Lu2O2S [P-3m1, no. 164] by HSE06+D3 → theoretical band gap 4.24 eV; vs observed: optical gap 4.48 eV (at an unstated temperature, by diffuse reflectance, on a powder)
Na2TeO4 [C2/m, no. 12] by r2SCAN meta-GGA → ρ_calc 4.54 g cm⁻³, E_coh per atom 3.74 eV per atom; vs observed: Na2TeO4 (orthorhombic, Pbcn): density 4.28 g/cm³ (measured density)
half-Heusler NiMgSb by r2SCAN meta-GGA → electrical resistivity due to phonon scattering at room temperature in the direction of highest conductivity, calculated with r²SCAN 8.64 micro-ohm cm, r2SCAN electrical resistivity anisotropy ratio (max/min) 1, phonon contribution to the resistivity at 77 K (Ziman formula, r2SCAN meta-GGA) 1.24 micro-ohm cm, r2SCAN relative temperature coefficient of the electron-phonon resistivity, d(ln ρ)/dT, at room temperature 0.37 % per K, r2SCAN Drude scattering time τ at room temperature 16.3 fs, ħω_p (r²SCAN) 5.89 eV
chalcopyrite SnZnP2 by HSE06 hybrid DFT → theoretical direct band gap 1.74 eV, theoretical band gap including spin-orbit coupling 1.70 eV; vs observed: band gap 1.66 eV (298 K, direct), band gap 1.45 eV (chalcopyrite)